Simulation summary

SevenNet-l3i5+D3(BJ) (machine-learned potential) run on AsLiO₃ (R3̄c) (remark: without LO-TO splitting) finished: top optical phonon = 862 cm-1
PET-OMAD-S (machine-learned potential) run on RuCoNiAl3 (P4mm) finished: shear modulus (Hill average) = 96.09 GPa, Young's modulus (Hill average) = 244.4 GPa, elastic constant C11 = 254.9 GPa, elastic constant C12 = 154.9 GPa, elastic constant C13 = 119.1 GPa, elastic constant C33 = 310.8 GPa
GW (G0W0@PBE) run on B1 SSr, (001) plane strained biaxially by -0.75% finished: calculated smallest direct gap = 4.353 eV; vs measured: unstrained SSr (NaCl structure, Fm-3m): smallest direct gap = 4.83 eV (2 K, at X)
PET-OMAD-S (machine-learned potential) run on hcp Y finished: shear modulus (Hill average) = 21.50 GPa, Young's modulus (Hill average) = 53.83 GPa, elastic constant C11 = 64.48 GPa, elastic constant C12 = 19.66 GPa, elastic constant C13 = 23.06 GPa, elastic constant C33 = 64.74 GPa; vs measured: shear modulus = 25.5 GPa (α), Young's modulus = 66.3 GPa (derived from other measured elastic data), C11 = 77.9 GPa (295 K, measured values compiled by Hearmon), C12 = 28.5 GPa (single crystal, 300 K), C13 = 21 GPa, C33 = 76.9 GPa
PBE0@PBE run on BaMg₂P₂ (P3̄m1) finished: calculated smallest direct gap = 3.179 eV
DFT-PBEsol run on rocksalt LaS (Fm3̄m), (001) plane strained biaxially by +1% finished: resistivity times mean free path, ρλ (in the basal plane) = 11.28 10⁻¹⁶ Ω m², resistivity times mean free path, ρλ (along c) = 10.69 10⁻¹⁶ Ω m², energy relative to the unstrained cell = 3.574 meV/atom, mean in-plane stress, positive in tension = 2.251 GPa
DFT-r2SCAN run on fluorite-type H₂Lu, at p = 8 GPa finished: density of states within about 0.2 eV of the Fermi level = 0.172 states/eV per atom, mean Fermi velocity = 7.874 10⁵ m/s, Drude plasma energy (mean over directions) = 5.456 eV, resistivity times mean free path, ρλ (mean over directions) = 13.28 10⁻¹⁶ Ω m²
DFT-PBEsol run on ZrSc2B6 (R-3m) finished: longitudinal speed of sound in a polycrystal = 10.57 km/s, transverse speed of sound in a polycrystal = 6.943 km/s, elastic Debye temperature = 1053 K